Simulation summary

Formula  Space group  System  Method  Remark  Mean atomic volume [Å3/atom]  measured
BaGe2V2O8  P-3m1  -  PBE+U  -  18  -
wurtzite BSb  -  -  PET-OMat-S (machine-learned potential)  -  18  -
CuAlSi2N4  I-4  -  DFT-PBE  -  10  -
GeBiSbSe4  I-4m2  -  PET-OMat-S (machine-learned potential)  -  27  -
Ca2OsH6  Fm-3m  -  MACE-MPA-0 (machine-learned potential)  -  11  -
ScAlN2  P4/mmm  +0.8% (110) biaxial strain  DFT-PBEsol  -  10  -
GeSi2N4  P2_1/m  +1.6% uniaxial deformation along [010]  PET-OMat-S+D3(BJ) (machine-learned potential)  -  11  -
Ho3Co8Sn4  P63mc  -  DFT-PBE  -  17  -
CdZnSiGeO6  R3  -  DFT-PBEsol  -  11  -
SiGe  P3m1  +1% uniaxial deformation along [0001]  Tersoff (force field)  -  21  -
SrTaNO2  Pmm2  -  PET-MAD-S 1.6 (machine-learned potential)  -  13  -
KCd4As3  R-3m  -  DFT-r2SCAN  -  26  volume 25.91 Å³/atom (200 K, diffraction)
TaNb3VN5  R3m  under 8 GPa pressure  DFT-r2SCAN  -  10  -
Sr2LaTaO6  Pmm2  -  DFT-PBEsol  -  17  -
Ir2CoNi5Si8  Pm  +4.5% (001) biaxial strain  GFN1-xTB (tight binding)  doubtful: it relaxed to a cell whose proportions differ from the given one's by over 8%  15  -
Ta3NbSe16I2  F222  -2% uniaxial strain along [001]  DFT-PBEsol  -  25  -
TaNbCN  R3m  -2% (10-10) biaxial strain  PET-OMat-S (machine-learned potential)  -  11  -
K2In3Ga3  R3m  -  PET-MAD-S 1.6 (machine-learned potential)  -  28  -
ZnSnN2  R-3m  -  PET-OMat-S (machine-learned potential)  -  12  -
NaInO2  R-3m  -  SevenNet-l3i5 (machine-learned potential)  -  13  -
A7 Sb  -  -  DFT-PBE  -  32  volume 30.20 Å³/atom (diffraction)
Ba3MnNb2O9  P-3m1  -  PBE+U  -  15  volume 13.93 Å³/atom (diffraction)
ZrSnSe4  P-4m2  under 4 GPa pressure  DFT (LDA)  -  23  -
Co3TlO4  I4/m  -  PBE+U  -  13  -